compound	symmetry	case	method	remark	result	experiment
monoclinic ZnInGa₃	No. 8	-	HSE06 hybrid DFT	-	lowest zone-center optical phonon frequency (negative if imaginary) 38.36 1/cm	-
Ga2BAlN3Sb	Pm	on the lattice of Ga2BAlN3As	r2SCAN meta-GGA	-	nearest-neighbor distance averaged over all atoms 1.809 angstrom; average distance from the Sb site to its 2 nearest neighbors 2.182 angstrom	-
trigonal diniobium carbide (Nb₂C)	No. 164	-	SevenNet-0 (machine-learned potential)	-	V/N 14.3 A^3/atom	-
Sr4TeSe3	R-3m	-	GGA-PBEsol	-	electron effective mass 0.36 m_e	-
InGaN2	R-3m	at 3 GPa	GGA-PBEsol	-	V/N 10.8 A^3/atom	-
orthorhombic Hf₃TiCN₃	No. 47	-	HSE06 hybrid DFT	-	ΔEf -1.61 eV per atom	-
MnZn2CoSe4	P-42m	-0.75% uniaxial strain along [001]	r2SCAN meta-GGA	-	magnetic moment 1.00 μ_B/atom	-
orthorhombic Ga₂STe₂	No. 44	-	GGA-PBEsol	without LO-TO splitting	highest-frequency Γ mode without LO–TO splitting 360 1/cm	-
InGa3AlAs2Sb3	Cm	at 3 GPa	HSE06 hybrid DFT	-	calculated band gap Eg 1.10 eV	-
Ni3Ag3Sn2	P-6m2	-	TM	-	V/N 15.3 A^3/atom	-
Cu3Au-type Pt₃Sn	-	-	HSE06 hybrid DFT	-	lowest zone-center optical phonon frequency (negative if imaginary) 94.67 1/cm	-
hexagonal osmium monoboride (OsB)	No. 187	-	PET-OMAD-S (machine-learned potential)	-	bulk modulus B0 348 GPa	bulk modulus = 431 GPa (powder)
Zr4TaAl	Amm2	-	EAM (force field)	-	VRH shear modulus G 21.97 GPa; isotropic Young's modulus in the Voigt–Reuss–Hill (VRH) scheme 60.93 GPa; maximum zone-centre phonon frequency ω_max of the modelled cell 219.5 1/cm; ν_VRH 0.387; longitudinal sound velocity vl (polycrystalline) 4.047 km/s; polycrystalline transverse sound velocity 1.740 km/s	-
trigonal MgBePH	No. 156	-	DFT-LDA	-	ΔEf -0.39 eV per atom	-
TaTiSi2	Amm2	on the lattice of ZrTiSi2	rev-vdW-DF2	-	DOS within ~0.2 eV of EF 0.682 states/eV per atom; average electron speed at the Fermi level 3.610 10⁵ m/s	-
hexagonal Ca₂Cu₂PAs	No. 187	-	r2SCAN+SOC	-	DOS within ~0.2 eV of EF 0.100 states/eV per atom	-